Simulation summary

1. Hf4Al2CO (P-3m1): MACE-MPA-0 (machine-learned potential) (remark: without LO-TO splitting) highest zone-center phonon frequency 473 cm⁻¹
2. Fe2 Li1 Na1 P2 (#99), (001) plane strained biaxially by +1%, remaining dimensions unchanged: PBEsol mean distance to the nearest neighbour 2.396 Å, shortest distance from Na to its first shell of neighbours 2.901 Å, longest distance from Na to its first shell of neighbours 3.739 Å
3. Au8WSSe6 (P3m1): rVV10 formation energy 0.33 eV per atom
4. Al2 Se1 Te1, 2D sheet: r2SCAN+D3(BJ) mean electron effective mass 0.44 electron masses
5. Al4 As4 In3 P3 (#160), under biaxial strain of +1.6% in the (0001) plane: PBEsol volume 24.5 Å³ per atom
6. Hg5 Mg1 Se3 Te3 (#156), same cell size and shape as MgCd₅Se₃Te₃: HSEsol calculated band gap 0.00 eV
7. Ge3 Si2 Sn3 (#156): PBEsol lattice constant a 4.189 Å, lattice constant c 13.80 Å, density 4.990 g/cm³, mean distance to the nearest neighbour 2.530 Å, shortest distance from Si to its first shell of neighbours 2.373 Å, longest distance from Si to its first shell of neighbours 2.580 Å
8. Al2 As3 In2 P1 (#160), under biaxial strain of -2.4% in the (112̄0) plane: BLYP density of states within about 0.2 eV of the Fermi level 0.425 states/eV per atom
9. Br1 Cu1 Te2 (#14), same cell size and shape as CuTe₂I: LDA mean electron effective mass 0.58 electron masses
10. Al2 As1 Ga6 P7 (#156), under biaxial strain of +2.25% in the (0001) plane: r²SCAN calculated smallest direct gap 1.359 eV
11. N3 Ru1 Ti1 W1 (#6): MACE-MPA-0 (machine-learned potential) bulk modulus 214 GPa
12. Mn2 Se1 Te1 (#166), +1.2% [112̄0]/[11̄00] shear strain: PBEsol mean distance to the nearest neighbour 2.675 Å, shortest distance from Se to its first shell of neighbours 2.623 Å, longest distance from Se to its first shell of neighbours 2.642 Å
13. TaNbN (Cm), +1.6% uniaxial strain along [100]: MACE-MPA-0 (machine-learned potential) volume 13.8 Å³ per atom
14. SiGe (Pmma), -2.4% uniaxial strain along [001]: PBEsol longest distance from Ge to its first shell of neighbours 2.434 Å, mean transverse strain 0.707 %
15. CaMn3Co4O12 (Im-3): PBE+U volume 9.9 Å³ per atom
16. Cl1 Sc1 Te1, 2D sheet, +1% uniaxial strain along the shortest lattice vector: LDA mean electron effective mass 0.88 electron masses
17. Cd1 Pb3 Te4 (#74): MACE-MPA-0 (machine-learned potential) formation energy -0.39 eV per atom
18. Li7 O6 Sb1 (#146), +2.4% [11̄00]/[112̄0] shear strain: PBEsol mean distance to the nearest neighbour 1.919 Å, shortest distance from O to its first shell of neighbours 1.842 Å, longest distance from O to its first shell of neighbours 2.090 Å
19. LaYTi2O6 (Fm-3m): PBEsol volume 11.6 Å³ per atom
20. 1T-hafnium disulfide, +3.38% [11̄00]/[0001] shear strain: GW (G0W0@PBE) calculated band gap 1.76 eV [measured: unstrained HfS2 (P-3m1): band gap = 2.06 eV (20 K, transmittance and thermoreflectance)]
21. Al1 Sb1 Se2 Te1 (#160), same cell size and shape as SbScSe₂Te: PBE+D3(BJ) lowest optical phonon at the zone centre (negative if imaginary) 45.94 cm⁻¹
22. CsKBr2 (P-3m1), +0.75% biaxial strain in the (0001) plane: PET-OMat-S (machine-learned potential) energy relative to the unstrained cell 0.320 meV/atom, mean in-plane stress, positive in tension 0.153 GPa
23. Mn2AuPdNi4 (Pmmm): r²SCAN density of states within about 0.2 eV of the Fermi level 0.521 states/eV per atom, spin polarisation near the Fermi level -47.28 %, largest spin moment on one atom 3.812 μB
24. bismuth sulfobromide, 2D sheet: rev-vdW-DF2 ionization potential 7.01 eV